Task: estimate the r2SCAN+rVV10 result for MnGeI4 (space group #12).
Answer: largest local moment 4.54 μ_B, magnetisation μ0M 0.00 T and energy change from FM to the most stable non-FM ordering -3 meV per magnetic atom

Task: estimate the r2SCAN result for the Zn5TeSe4 (101) surface (space group #119).
Answer: specific surface energy 0.46 J m-2

Q: What does the study of a defect (r2SCAN, against HSE06's band edges) give for a Co dopant on a Sn site (Co_Sn) in Mg2SnGeP4 (space group #82)?
A: The formation energy of the defect with the Fermi level at mid-gap, under growth conditions that favour it is 2.93 eV and the ΔHf of the defect at EF = E_VBM + Eg/2 on its energetically preferred site, in its most favorable growth limit is 2.93 eV.

Task: estimate the r2SCAN result for ScZrCN (space group #160).
Answer: shear modulus 162 GPa and Young modulus 387 GPa

Q: What does r2SCAN give for dinickel silicide (space group #189)?
A: The lowest antisite pair formation energy is 2.45 eV.

Q: What does r2SCAN give for Th3NiSi2 (space group #62)?
A: The lowest antisite pair formation energy is 1.04 eV.

Task: estimate the r2SCAN result for sodium lanthanum titanate (space group #146).
Answer: self-trapped hole (STH) level above Ev 1.15 eV and self-trapping energy of the hole polaron 0.341 eV

Q: What does r2SCAN give for Ca3Al2N4 (space group C2/c)?
A: The average volume per atom is 13.2 Å³ per atom.
In the lab, it shows a volume of 13.42 Å³/atom (293 K, diffraction).

Task: estimate the the study of adsorption in HSE06+D4 (starting from r2SCAN's structures) result for the (10-1) surface of Zr2NiP (space group P21/m).
Answer: COOH adsorption energy (HSE06+D4) -3.01 eV, ΔEad(COOH) − ΔEad(HCOO) from D4-corrected HSE06 1.22 eV and HCOO adsorption energy (HSE06+D4) -4.23 eV

Q: What does r2SCAN give for the columbite magnesium niobate (211) surface?
A: The specific surface energy is 1.10 J m-2.

Task: estimate the r2SCAN result for the Ta4CoBe (332) surface (space group #97) (without spin polarization).
Answer: E_vac − EF 4.38 eV

Task: estimate the r2SCAN result for Ba3AlO5 (space group #140).
Answer: largest local moment 0.43 μ_B, magnetisation μ0M 0.08 T, Fermi-level spin polarization magnitude 100 % and energy change from FM to the most stable non-FM ordering 16 meV per magnetic atom

Q: What does r2SCAN+rVV10 give for the rubidium tetrathiophosphate (111) surface (space group #62)?
A: The specific surface energy is 0.32 J m-2.

Task: estimate the r2SCAN result for κ-Hf9Mo4S.
Answer: E_form -0.31 eV atom⁻¹

Task: estimate the an optimally tuned hybrid (PBE-based, with a spin-orbit correction) result for parakeldyshite (Na2ZrSi2O7) (space group #2).
Answer: calculated band gap indirectness (E_dir − Eg) from the optimally tuned hybrid 0.00 eV

Q: What does the study of adsorption in HSE06+D4 (starting from r2SCAN's structures) give for the CaY2O4 (001) surface (space group #62)?
A: The fluorine adsorption energy E_ads at the HSE06-D4 level is 0.56 eV.

Task: estimate the band alignment in G0W0 (on r2SCAN's bands) result for the (010) surface of Mg2SnO4 (space group Imma).
Answer: G0W0 ionization potential of the most stable surface 7.59 eV and G0W0 electron affinity of the most stable surface 3.30 eV

Q: What does r2SCAN give for Ba3SO6 (space group Fm-3m)?
A: The ρ is 6.09 g/cc, the energy relative to competing phases is 298 meV atom⁻¹ and the cohesive energy is 4.89 eV atom⁻¹.

Q: What does RPA, on RPBE's structures give for the La2RuZn (010) surface (space group #11)?
A: The E_ads^RPA(CO) is -2.33 eV.

Q: What does r2SCAN give for P in an interstitial position (P_i) in Mo3Pd13 (space group #38)?
A: The P–host binding energy for a single guest atom is 0.15 eV, the partial atomic volume of a single added P atom is 21.0 Å^3 and the net cell magnetic moment change ΔM for one added P atom is 0.00 μ_B.

Q: What does r2SCANh give for Ga16AsN15 (space group #229)?
A: The magnetic moment is 0.00 μ_B/atom.

Q: What does r2SCAN give for Ca2LuSbO6 (space group R-3)?
A: The magnetic moment is 0.00 μ_B/atom.

Q: What does r2SCAN give for the (103) surface of BaPt2Al5 (space group Immm)?
A: The E_vac − EF is 3.67 eV.

Q: What does r2SCAN+rVV10 give for YAl7Si16O40(O2)4 (space group #1)?
A: The shear modulus is 34 GPa and the Young modulus is 87 GPa.

Q: What does r2SCAN+rVV10 give for In2SnBr6 (space group R3)?
A: The magnetic moment is 0.00 μ_B/atom.

Q: What does r2SCAN give for tetragonal zinc diphosphide?
A: The magnetic moment is 0.00 μ_B/atom.

Task: estimate the r2SCAN+U result for Li2Mn2O3 (space group #166).
Answer: E_form -1.99 eV atom⁻¹

Q: What does r2SCAN give for In3Se2S2 (space group #12)?
A: The calculated bandgap energy is 0.00 eV.

Q: What does r2SCAN+rVV10 give for CdBe4Te5 (space group #82)?
A: The magnetic moment is 0.00 μ_B/atom.

Q: What does PBEsol give for V36CrRh17C18 (space group #187)?
A: The shear modulus is 111 GPa and the Young modulus is 291 GPa.

Q: What does r2SCAN give for RbNi5As3 (space group Cmcm)?
A: The compression modulus is 112 GPa.

Task: estimate the r2SCAN result for the (111) surface of Pt5TlSi (space group P4/mmm) (remark: perhaps lowered by a distortion).
Answer: specific surface energy 1.43 J m-2